Computed values

| Crystal | Space group | System | Theory | Remark | Result | experiment |
|---|---|---|---|---|---|---|
| CoPt | Pm-3m, #221 | at 6 gigapascals | CHGNet 0.3.0 (machine-learned potential) | - | volume 13.1 Å^3/atom | CoPt (P4/mmm) at ambient pressure: volume 13.34 Å³/atom (diffraction) |
| HgCdSTe | R3m, #160 | - | Stillinger-Weber (force field) | - | frequency of the lowest Γ-point optical mode (negative values denote imaginary frequencies) 34.47 cm^-1 | - |
| InAl5P6 | Cm, #8 | uniaxially strained by -3% along [010] | PET-OMAD-S (machine-learned potential) | - | volume 20.9 Å^3/atom | - |
| Li4Mn5Ni3O16 | Cm | - | PBE+U | - | volume 9.8 Å^3/atom | - |
| Hf2TiVN4 | Cmmm, #65 | biaxial ε_∥ = +1%, (001) plane | DFT (PBEsol) | - | lattice constant a 6.213 Å; b 8.782 Å; lattice parameter c 3.065 Å; ρ_calc 10.16 g/cm³; average nearest-neighbor distance ⟨d_NN⟩ 2.181 Å; distance from hafnium to the closest atom in its first coordination shell 2.182 Å | - |
| alpha-ZrSi | Pnma | - | SevenNet-l3i5 (machine-learned potential) | - | volume 17.9 Å^3/atom | volume 17.41 Å³/atom (diffraction) |
| Al2SiO5 | C2/c, #15 | - | r²SCAN+D3(BJ) | doubtful: it includes the strain energy of another functional's geometry | energy relative to the Pnma phase 58.36 meV atom⁻¹ | - |
| FePd | R-3m, #166 | AFM, alternating (0001) planes | DFT (r2SCAN) | doubtful: it includes the strain energy of another functional's geometry | energy relative to the ferromagnetically initialized state 58.57 meV per Fe atom | - |
| PdNiAg2 | Pmmm, #47 | biaxial ε_∥ = +1.6%, (010) plane | EAM (force field) | - | elastic strain energy 2.440 meV atom⁻¹; avg. in-plane stress (+ = tension) 1.530 GPa | - |
| InAlN2 | P-6m2 | at 16 GPa | DFT (PBE) | - | calculated band-gap energy 0.98 eV | Al0.5In0.5N (alloy, wurtzite, P63mc): optical gap 2.56 eV (film, sputtered on sapphire, degenerate n-type 10^20-10^21 cm-3, Burstein-Moss shifted) |
| V4MoCAs4 | P3m1, #156 | - | PET-OMat-S (machine-learned potential) | without LO-TO splitting | highest Γ-point phonon frequency 522 cm^-1 | - |
| K3NbO8 | I-42m, #121 | - | HSE06@PBE | - | calculated E_g^dir 5.286 eV | - |
| W2MoPd3Si3 | I4mm, #107 | same cell size and shape as W2MoGe3Si3 | MS2 | - | density of states N(E) averaged over approximately E_F ± 0.2 eV 0.869 states/eV per atom | - |
| BiAlO3 | R3m, #160 | - | PW91 | - | direction-averaged hole mass m_h (harmonic mean) 1.420 m_e | - |
| TiSi4C5 | R3m | - | DFT-LDA | - | volume 10.7 Å^3/atom | - |
| LiCrS2 | C2/m, #12 | biaxial ε_∥ = -0.8%, (001) plane | DFT (PBEsol) | - | magnetic moment per atom 0.00 Bohr magnetons per atom | - |